Formula & Symmetry & System & Theory & Remark & Result & measured \\
\hline
TiPtS$_2$Se$_2$ & P2/m & constrained to the ZrPtS$_2$Se$_2$ lattice & PBE+D3(BJ) & - & average distance from each atom to its closest neighbor 2.470 Å; average of the 6 shortest interatomic distances from the Ti site 2.505 Å & - \\
Mg4AsBr5 & P-62m & - & SevenNet-l3i5 (machine-learned potential) & - & lowest zone-centre optic mode frequency (negative when imaginary) 36.75 cm⁻¹ & - \\
SnO$_2$ (tin dioxide) & P6$_2$22 & - & PET-OMAD-S (machine-learned potential) & - & atomic volume 22.5 Å³/atom & SnO2 (P42/mnm): volume 11.92 Å³/atom (diffraction) \\
NaBiS$_2$ (sodium bismuth sulfide) & I4$_1$/amd & - & HSE06@PBE & - & calculated min. direct gap 1.245 eV & NaBiS2 (alloy, Fm-3m): band gap 1.4 eV (nanostructure, optical absorption) \\
PbCdSeTe & R3m & - & PET-OMat-S (machine-learned potential) & - & second-order elastic constant C$_{44}$ 15.36 GPa & - \\
Ta$_5$V$_2$C$_6$Si & R3m & - & vdW-DF-C09 & - & electronic density of states near the Fermi level (within about 0.4 eV) 0.464 states/eV per atom & - \\
LaIBr & P$\bar{3}$m1 & ordering with P$\bar{3}$m1 symmetry, 25% of pairs unlike & PBE+D3(BJ) & doubtful & electronic density of states near the Fermi level (within about 0.4 eV) 0.876 states/eV per atom & - \\
Li$_3$Bi$_2$PS$_6$ & P$\bar{3}$m1 & - & rev-vdW-DF2 & - & calculated energy gap 0.48 eV & - \\